Computed values

| formula | symmetry | system | method | remark | result | measured |
|---|---|---|---|---|---|---|
| ordered Sn0.5Ge0.5O2(010) | No. 65 | film 6.6 angstroms in thickness | vdW-DF2 | - | ionization potential 7.86 eV | - |
| defect chalcopyrite CdAl2S4 | No. 82 | - | PBEsol+D3(BJ) | - | theoretical band gap 2.83 eV | optical gap = 3.94 eV (assuming a direct transition, at 85 K, from optical transmittance and reflectance, on a single crystal) |
| K5Sr2Bi3(100) | No. 139 | film 8.6 angstroms in thickness | DFT-PBEsol | - | work function 2.54 eV | - |
| Sn4C3Ge | No. 160 | - | DFT-PBE | - | energy of formation 0.76 eV per atom | - |
| TiCoCu2(110) | No. 47 | film 4.3 angstroms in thickness | DFT (LDA) | doubtful | density of states within about 0.2 eV of the Fermi level 1.152 states/eV per atom; largest spin moment on one atom 0.632 μB | - |
| ordered Sn0.5Ge0.5 | No. 216 | - | DFT (LDA) | doubtful: it includes the strain energy of another functional's geometry | energy of formation 0.05 eV per atom | - |
| MgZnSiO4 | No. 24 | - | HSE06@PBE | - | theoretical widest gap near the Fermi level 5.324 eV; theoretical gap between filled and empty levels 5.324 eV | - |
| CaS | R-3m | neutral S vacancy, under +1.2% of biaxial strain in the (111) plane, 32-atom cell, Ca-rich | DFT-PBEsol | doubtful: it includes the strain energy of another functional's geometry | defect formation energy 0.50 eV | - |
| TaNb2AsP2 | No. 8 | - | MACE-MPA-0 (machine-learned potential) | - | volume 16.2 Å³ per atom | - |
| ordered MoS0.5Se0.5Te | No. 156 | neutral Se-site vacancy (site 1 of 2), vs. pure elements, 36 atoms/cell | rev-vdW-DF2 | - | defect formation energy 3.26 eV | - |
| CsI | Fm-3m | (110) surface, 13.5 Å film | HSE06@PBE | - | ionization potential 5.79 eV | CsI (Pm-3m): ionisation energy = 6.4 eV (photoemission threshold) |
| In2O3(001) | No. 12 | film 13.2 angstroms in thickness | DFT-PBEsol | - | surface energy 0.87 J/m² | - |
| Sc2PCl3 | No. 123 | - | DFT-r2SCAN | doubtful: it includes the strain energy of another functional's geometry | energy of formation -1.85 eV per atom | - |
| ordered W0.5Mo0.5Si2(001) | No. 141 | film 15.6 angstroms in thickness | DFT-PBEsol | - | work function 4.48 eV | - |
| Cu3Al2 | - | (001) film, about 10 Å thick ({103} on the underlying tetragonal axes), with Sn for the outermost Al | PW91 | doubtful | density of states within about 0.2 eV of the Fermi level 0.304 states/eV per atom | - |
| rocksalt InTe(001) | - | film 15.7 angstroms in thickness | PW91 | - | work function 4.44 eV | - |